MgBeTe2 (I-42d) by HSEsol -> volume per atom 26.9 Å³ per atom
NaAl(CO₃)₂ (R-3, #148), compare: mixture by BEEF-vdW against the same mixture -> BEEF-vdW energy relative to the mixture of competing phases -14 meV per atom
BaSr(CO₃)₂ (R3m, #160) by HSE06 -> calculated band gap 6.34 eV
iron diantimonide (Pnnm, #58) by PBE -> mass per unit volume 8.15 g/cc, decomposition energy ΔEd (compound minus competing phases) -6 meV per atom, cohesive energy 3.45 eV per atom, DOS at the Fermi level 0.21 per eV per atom [measured: density = 8.27 g/cm³ (seinajokite, marcasite type)]
Ba(OH)F·H2O (Pm) by r²SCAN+rVV10 -> calculated Eg (direct) 5.60 eV
La2ReO5 (I4/m) by r2SCAN -> bulk modulus K 145 GPa
N2O3 (P21/m) by r²SCAN+D4 -> volume per atom 14.6 Å³ per atom [measured: N2O3 (P212121): volume = 14.18 Å³/atom (diffraction)]
LiY₂NiO₆ (P2₁/c, #14) by r2SCAN -> volume per atom 10.4 Å³ per atom